Calculations on As3PTe6 (Pm) with r2SCAN meta-GGA (remark: doubtful: the gap is so narrow that the bands may be crossed or inverted) yield a calculated energy band gap of 0.12 eV.

Calculations on Ga2AlP2N (Cm) with PET-OMAD-S (machine-learned potential) (remark: without LO-TO splitting) yield a highest-frequency Γ mode without LO–TO splitting of 653 1/cm.

Calculations on Sn$_{2}$Be$_{2}$SSe$_{3}$ (P3m1, #156) with r2SCAN meta-GGA (remark: doubtful: the gap is so narrow that the bands may be inverted) yield a directional harmonic mean hole mass ⟨1/m$_{h}$*⟩⁻¹ of 0.664 m_0.

With DFT (PBEsol), we obtain for AlB2-type ScZn$_{2}$ an average volume per atom of 16.7 Å³ per atom.

With MS2, we obtain for BaHgGa2Al (I-4m2) (on the lattice of BaZnGa2Al) a density of states N(E) averaged over approximately E$_{F}$ ± 0.2 eV of 0.262 states/eV per atom.

With rMS-RPBEl, we obtain for Sc$_{3}$In$_{2}$Al (P4/mmm, #123) a calculated energy band gap of 0.00 eV.

With r2SCAN meta-GGA, we obtain for CaNiLiGa (R3m, #160) (on the lattice of SrNiLiGa) (remark: doubtful) a mean magnitude of the group velocity on the Fermi surface of 4.423 10⁵ m/s.

With rVV10, we obtain for CO$_{2}$ (Pnma, #62) (at 3 GPa) an average volume per atom of 11.9 Å³ per atom. As measured, CO2 (Pa-3) at ambient pressure has a volume of 14.82 Å³/atom (150 K, diffraction).